{"compound": "PtNiMo2Ti8", "space_group": "I4/mmm", "system": "(100) in-plane biaxial strain of -1.5%", "method": "r²SCAN", "softest optical mode frequency at q = 0 (negative if unstable) [cm⁻¹]": 21.77}
{"compound": "GaZrSc", "space_group": "I4mm", "system": "lattice parameters set to ScZrAl values", "method": "HSE", "softest optical mode frequency at q = 0 (negative if unstable) [cm⁻¹]": 146.4}
{"compound": "Cu2YGeP", "space_group": "I4mm", "method": "GGA-PBEsol", "softest optical mode frequency at q = 0 (negative if unstable) [cm⁻¹]": 30.64}
{"compound": "CsCl2", "space_group": "C2/m", "method": "r²SCAN", "softest optical mode frequency at q = 0 (negative if unstable) [cm⁻¹]": 21.38, "relative permittivity εr (electronic contribution, averaged over directions)": 2.965, "n∞ (orientational average)": 1.722}
{"compound": "SnMg3S4", "space_group": "P4/mmm", "system": "+5.4% [100]/[001] shear strain", "method": "HSE", "softest optical mode frequency at q = 0 (negative if unstable) [cm⁻¹]": 56.12}
{"compound": "stannite-type CZTS", "method": "GGA-PBEsol", "softest optical mode frequency at q = 0 (negative if unstable) [cm⁻¹]": 73.29, "average κL at 300 K [W/m-K]": 13.25, "κ_lat ⊥ c at 300 K [W/m-K]": 13.74, "κL,c(300 K) [W/m-K]": 12.27, "Tr(κL)/3 at 300 K with zero isotopic mass variance [W/m-K]": 13.54, "expt.": "thermal conductivity 3 W/(m K) (300 K, measured total conductivity of a poor electrical conductor)"}
{"compound": "LaSb2O4Br", "space_group": "P4/mmm", "method": "LDA", "softest optical mode frequency at q = 0 (negative if unstable) [cm⁻¹]": 67.73}
{"compound": "Rb2NaCaF6", "space_group": "Fm-3m", "method": "HISS", "softest optical mode frequency at q = 0 (negative if unstable) [cm⁻¹]": -147.4}